{"formula": "TlMgNa", "sg": "P4/nmm, no. 129", "xc": "r2SCAN", "mean atomic volume [Å³ per atom]": 27.1}
{"formula": "ScHf2N3", "sg": "P63mc", "case": "(10-12) surface", "xc": "r2SCAN", "specific surface energy [J/m^2]": 2.25}
{"formula": "NiZnAl4", "sg": "R-3m", "xc": "PBEsol", "shear modulus G [GPa]": 49, "Young modulus [GPa]": 126}
{"formula": "NiCoSiP", "sg": "Pmc2₁, no. 26", "case": "spin-orbit: if heavy", "xc": "r2SCAN with the coupling to phonons", "Sommerfeld constant from r2SCAN with any spin-orbit coupling correction included [mJ/(mol K²)]": 3.66}
{"formula": "Pt₂CoKO₆", "sg": "P3̄1m, no. 162", "xc": "r2SCAN+U", "net spin moment [μB per atom]": 0.00}
{"formula": "FeCrV₂(111) slab", "sg": "Fm3̄m, no. 225", "case": "nonmagnetic calculation", "xc": "PBEsol", "specific surface energy [J/m^2]": 3.68}
{"formula": "WV₂O₈", "sg": "P2₁2₁2₁, no. 19", "xc": "r2SCAN+U", "formation energy per atom [eV atom⁻¹]": -2.23}
{"formula": "GdLuO3", "sg": "R3c", "case": "temperature: 300", "xc": "Boltzmann equation in r2SCAN", "remark": "without scattering by spins", "average lattice thermal conductivity at 300 K from the Boltzmann transport equation with r2SCAN [W/m-K]": 10.92, "r2SCAN phonon thermal conductivity κ_ph in the direction of poorest heat conduction at 300 K [W/m-K]": 9.90, "κ_ph anisotropy ratio (max/min, 300 K, r2SCAN-BTE)": 1.16}
{"formula": "MoO₃", "sg": "Ama2, no. 40", "expt.": "MoO3 (orthorhombic alpha-MoO3, Pnma): smallest direct gap = 3.2 eV (nanostructure, diffuse reflectance spectroscopy)", "xc": "HSE06", "calculated E_g^dir [eV]": 4.52}
{"formula": "Mg₆LuKS₈", "sg": "P3̄m1, no. 164", "case": "temperature: 300", "xc": "Boltzmann equation in r2SCAN", "average lattice thermal conductivity at 300 K from the Boltzmann transport equation with r2SCAN [W/m-K]": 9.78, "r2SCAN phonon thermal conductivity κ_ph in the direction of poorest heat conduction at 300 K [W/m-K]": 2.51, "maximum-to-minimum directional phonon thermal conductivity ratio at 300 K from the r²SCAN functional": 5.3, "mean fractional phonon linewidth ⟨Γ/ω⟩ at T = 300 K from r²SCAN [%]": 0.9, "proportion of κ_L due to wave-like phonon tunnelling at 300 K (Boltzmann equation, r2SCAN) [%]": 2.00}
{"formula": "BeOs", "sg": "P6̄m2, no. 187", "xc": "r2SCAN", "crystal density [g cm⁻³]": 14.33, "signed distance to the hull of all other phases (positive above) [meV per atom]": 296, "E_coh [eV atom⁻¹]": 5.93, "total DOS at the Fermi energy [per eV per atom]": 0.59}
{"formula": "MgCd2P2", "sg": "P-3m1", "xc": "r2SCAN", "net spin moment [μB per atom]": 0.00}
{"formula": "InTi₂B₂", "sg": "P6̄m2, no. 187", "xc": "r2SCAN with the coupling to phonons", "linear specific heat coefficient at the r2SCAN level [mJ/(mol K²)]": 3.51}
{"formula": "MgPdF6", "sg": "P-31c", "xc": "r2SCAN", "net spin moment [μB per atom]": 0.00}
{"formula": "Bi₂La₃Te₃", "sg": "P4/nmm, no. 129", "xc": "PBEsol", "electrical resistivity due to phonon scattering at 300 K along the least resistive direction, with spin-orbit interaction [μΩ·cm]": 16.20, "maximum-to-minimum directional resistivity ratio including the spin-orbit interaction": 67.91, "phonon contribution to the resistivity at 77 K (Ziman formula, spin-orbit effects included) [μΩ·cm]": 5.00, "temperature coefficient of the phonon-limited resistivity at 300 K with spin-orbit coupling [% per K]": 0.344, "Drude electron collision time at 300 K with spin-orbit effects included [fs]": 13.9, "unscreened plasma energy ħω_p (PBEsol, spin-orbit interaction included) [eV]": 3.82}
{"formula": "LiRh2As", "sg": "Fm-3m", "xc": "r2SCAN", "mean atomic volume [Å³ per atom]": 12.7}
{"formula": "ZrAgBi", "sg": "P4/nmm", "xc": "rev-vdW-DF2", "shear modulus G [GPa]": 16.2, "Young modulus [GPa]": 45.9}
{"formula": "BeTiGe", "sg": "P6₃/mmc, no. 194", "xc": "r2SCAN", "formation energy per atom [eV atom⁻¹]": -0.46}
{"formula": "ordered Zr₀.₇₅Ti₀.₂₅O₂(111̄) slab", "sg": "P1, no. 1", "xc": "r2SCAN", "specific surface energy [J/m^2]": 1.34}
{"formula": "CuBeO2", "sg": "P42/mmc", "xc": "r2SCANh", "formation energy per atom [eV atom⁻¹]": -1.88}
{"formula": "As₂Se₅", "sg": "Fdd2, no. 43", "xc": "r2SCAN+rVV10", "formation energy per atom [eV atom⁻¹]": -0.04}
{"formula": "Mn4B6O13", "sg": "I-43m", "case": "temperature: 300, grain: 20", "xc": "Boltzmann equation in r2SCAN+U", "remark": "without scattering by spins", "orientation-averaged phonon thermal conductivity at T = 300 K from r²SCAN+U Boltzmann transport calculations [W/m-K]": 16.71, "smallest principal value of the lattice thermal conductivity tensor at 300 K from the Boltzmann transport equation with r²SCAN+U [W/m-K]": 16.71, "lattice thermal conductivity anisotropy κ_max/κ_min at 300 K (r2SCAN+U, BTE)": 1.00, "κ_l,avg at T = 300 K and grain size d = 20 nm from r²SCAN+U [W/m-K]": 4.5}
{"formula": "CuLuO₂", "sg": "R3̄m, no. 166", "xc": "r2SCAN+U", "net spin moment [μB per atom]": 0.00}
{"formula": "PtMg", "sg": "P4/mmm, no. 123", "case": "spin-orbit: if heavy", "xc": "the Boltzmann equation for a metal (on r2SCAN's electron-phonon coupling, with PBEsol's spin-orbit correction)", "resistivity due to phonon scattering at 300 K, calculated with the r2SCAN functional and any correction for spin-orbit interaction [μΩ·cm]": 3.03, "phonon-limited resistivity at 300 K along the most conductive direction (r2SCAN, with any spin-orbit correction) [μΩ·cm]": 2.59, "resistivity anisotropy ρ_max/ρ_min (r2SCAN, with any spin-orbit correction)": 1.28, "conduction-electron mean free path at 300 K calculated with r2SCAN plus any correction for spin-orbit interaction [nm]": 44.0, "Drude momentum relaxation time of electrons at 300 K in r2SCAN, with any spin-orbit coupling correction included [fs]": 34.0, "ρ(300 K) for 8 nm × 8 nm wire (r2SCAN, SOC-corrected where applicable) [μΩ·cm]": 11.9}